{"formula": "Y6CP2Te3", "sg": "C2/m", "xc": "r2SCAN", "average net Bader charge per Y atom [e]": 1.77, "average net Bader charge per C atom [e]": -2.39, "average net Bader charge per P atom [e]": -2.03, "average net Bader charge per Te atom [e]": -1.39}
{"formula": "triclinic C18H12Dy2O14", "sg": "No. 2", "experiment": "volume 11.00 Å³/atom (293 K, diffraction)", "xc": "r2SCAN+rVV10", "average volume per atom [Å³/atom]": 10.6}
{"formula": "tetragonal CaRu2C2", "sg": "No. 139", "xc": "r2SCAN", "ε_2 at 0.5 eV excluding the intraband (Drude) term": 26, "ε_2 at 0.75 eV excluding the intraband (Drude) term": 19, "ε_2 at 1 eV excluding the intraband (Drude) term": 12, "ε_2 at 1.25 eV excluding the intraband (Drude) term": 11, "ε_2 at 1.5 eV excluding the intraband (Drude) term": 10, "ε_2 at 2 eV excluding the intraband (Drude) term": 9.6}
{"formula": "tetragonal Pd9AgBi2", "sg": "No. 123", "xc": "r2SCAN", "real part of the relative permittivity at 633 nm": -8.3, "Im(ε) at 633 nm": 30}
{"formula": "orthorhombic YScPt4Si2", "sg": "No. 38", "xc": "r2SCAN", "ε_2 at 3 eV excluding the intraband (Drude) term": 17, "ε_2 at 5 eV excluding the intraband (Drude) term": 9.4}
{"formula": "tetragonal SrAgAu2Al", "sg": "No. 119", "xc": "r2SCAN", "mean Bader atomic volume of strontium [Å³]": 18.9, "mean Bader atomic volume of silver [Å³]": 20.8, "mean Bader atomic volume of gold [Å³]": 29.5, "mean Bader atomic volume of aluminum [Å³]": 12.5}
{"formula": "tetragonal HfFe4B2", "sg": "No. 136", "xc": "r2SCAN", "Hf 5d PDOS at E_F (states/eV/Hf atom)": 0.49, "Fe 3d PDOS at E_F (states/eV/Fe atom)": 0.55, "B 2p PDOS at E_F (states/eV/B atom)": 0.23}
{"formula": "YCr3(BO3)4", "sg": "R32", "xc": "r2SCAN+U", "on-site magnetic moment m_Cr [Bohr magnetons]": 2.44}
{"formula": "Ba2LaTeO6", "sg": "I4/m", "xc": "r2SCAN", "on-site magnetic moment m_Te [Bohr magnetons]": 0.07}
{"formula": "cubic LaMn4As12", "sg": "No. 204", "xc": "r2SCAN", "mean Bader atomic volume of lanthanum [Å³]": 21.1, "mean Bader atomic volume of manganese [Å³]": 11.6, "mean Bader atomic volume of arsenic [Å³]": 21.6}
{"formula": "rhombohedral CaMgAg4In2", "sg": "No. 166", "xc": "r2SCAN", "real part of the relative permittivity at 633 nm": -16, "Im(ε) at 633 nm": 22}
{"formula": "Y2Ir4ZnGa3", "sg": "P-4m2", "xc": "r2SCAN", "400–700 nm absorption cross section per volume of a sphere in water in the small-particle limit [μm²/μm³]": 13, "700–1350 nm absorption cross section per volume of a sphere in water in the small-particle limit [μm²/μm³]": 4.8}
{"formula": "monoclinic Cs3Pb2PaS6", "sg": "No. 12", "xc": "r2SCAN+rVV10", "average net Bader charge per Cs atom [e]": 0.79, "average net Bader charge per Pb atom [e]": 1.07, "average net Bader charge per Pa atom [e]": 2.34, "average net Bader charge per S atom [e]": -1.14}
{"formula": "triclinic C18H18N2O", "sg": "No. 2", "xc": "r2SCAN+rVV10", "electron DOS effective mass [m₀]": 4.7, "effective density of states at the conduction band edge at room temperature [cm^-3]": 2.6e+20, "energy difference between the first and second conduction bands [eV]": 0.15, "hole mass [m₀]": 8.6, "hole density-of-states effective mass [m₀]": 9.3, "effective density of states in the valence band at room temperature [cm^-3]": 7.1e+20}
{"formula": "C12H15N3S", "sg": "P-1", "xc": "r2SCAN + spin-orbit coupling", "SOC-induced valence-band spin splitting [meV]": 0.00, "valence-band linear Rashba/Dresselhaus spin-splitting coefficient [eV Å]": 0.00, "conduction-band spin splitting Δ_c [meV]": 0.00, "spin-splitting parameter α of the conduction band [eV Å]": 0.00}
{"formula": "tetragonal BaCuIn2Sn", "sg": "No. 107", "xc": "r2SCAN", "real part of the relative permittivity at 633 nm": 0.66, "Im(ε) at 633 nm": 27}
{"formula": "rhombohedral Tl2BiW3O12", "sg": "No. 166", "xc": "r2SCAN", "EFG V_zz (Tl) [×10²¹ V/m²]": 1.85, "thallium electric field gradient (EFG) asymmetry parameter": 0.00, "EFG V_zz (Bi) [×10²¹ V/m²]": -1.72, "bismuth electric field gradient (EFG) asymmetry parameter": 0.00, "absolute value of the nuclear quadrupole coupling constant of bismuth [MHz]": 17.5, "highest pure quadrupole resonance frequency of bismuth [MHz]": 2.92}
{"formula": "rhombohedral BaMn3(CO3)4", "sg": "No. 155", "xc": "r2SCAN+U", "formation energy per atom [eV/atom]": -1.99}
{"formula": "monoclinic CaAgSn2S4", "sg": "No. 10", "xc": "r2SCAN", "wavelength of the reflectance dip [nm]": 470, "dip reflectance [%]": 27}
{"formula": "CaSn(BO3)2", "sg": "R-3", "xc": "HSE06", "computed bandgap energy [eV]": 5.88}
{"formula": "tetragonal Gd2TiMoO8", "sg": "No. 82", "case": "Mössbauer signal from 155Gd nuclei", "xc": "r2SCAN", "mean IS (vs. SmPd3 source) [mm/s]": 0.56}
{"formula": "CaTiPt2Zn", "sg": "I-4m2", "xc": "r2SCAN", "N(E_F) with SOC [per eV per atom]": 0.67, "SOC-corrected cohesive energy [eV/atom]": 4.53}
{"formula": "orthorhombic Mo3Cr3Ge2", "sg": "No. 25", "xc": "r2SCAN", "average volume per atom [Å³/atom]": 14.1}
{"formula": "SrCaZnAs2", "sg": "Cmc21", "xc": "r2SCAN+rVV10 shifted to the HSE06 gap", "refractive index n (λ → ∞)": 3.01, "high-frequency dielectric constant ε_∞": 9.05, "n at 589 nm": 3.50, "optical anisotropy Δn in the long-wavelength limit": 0.024, "589 nm birefringence": 0.178, "direct absorption onset at α = 1 μm⁻¹ [eV]": 1.52}